Crystal; Symmetry; Case; Theory; Volume [Å³ per atom]; expt.
SnPt6Ti; P4/mmm; -; vdW-DF; 16.9; -
I; I4/mmm; at 4 GPa; HSE06+D3(BJ); 30.4; I (Cmce) at ambient pressure: volume 42.63 Å³/atom (diffraction)
Ag5Pd4; C2/m; -; EAM (force field); 15.8; -
Ni2PdPtSiGe3; Pm; uniaxial [001] strain of -2.4%; r²SCAN; 14.4; -